DFT results

Boltzmann equation in r²SCAN+U gives Li₂NiO₂F (C2/m, #12) a share of the lattice thermal conductivity that is tunnelling between modes at 300 K by the Boltzmann equation in r2SCAN+U of 8.78 % and a mean width of the phonons, as a share of their frequency, at 300 K by the Boltzmann equation in r2SCAN+U of 3.51 %.
the Boltzmann equation for a metal (r²SCAN, scaled by Ziman's formula, with PBEsol's spin-orbit correction) predicts that Heusler ScPd₂Sn (Fm3̄m, #225) has a phonon-limited resistivity at 77 K by Ziman's formula in r2SCAN, with any correction for spin-orbit coupling of 11.29 μΩ cm.
HSE06 hybrid DFT gives Rb2AuI4 (Pbam) a theoretical band gap of 0.7 eV.
HSE06 hybrid DFT predicts that CaRuO₄ (P1̄, #2) has a theoretical least direct gap of 2.30 eV.
HSE06+D3 predicts that BaZn₂As₂ (Pnma, #62) has a theoretical band gap of 0.7 eV. As measured, BaZn2As2 (tetragonal ThCr2Si2-type (beta), I4/mmm) has a band gap of 0.23 eV (ceramic, four-probe dc conductivity).
r2SCAN meta-GGA gives a (100)-oriented surface of Fe₂CuGe₂ (Pnma, #62) a surface energy of 1.4 J/m2.
r2SCAN meta-GGA predicts that Na₃VO₄ (Pmn2₁, #31) has a net moment of 0.0 μB/atom.
r²SCAN+rVV10 predicts that ScSbSe₃ (R3m, #160) has a shear modulus of 23 GPa and a Young's modulus of 58 GPa.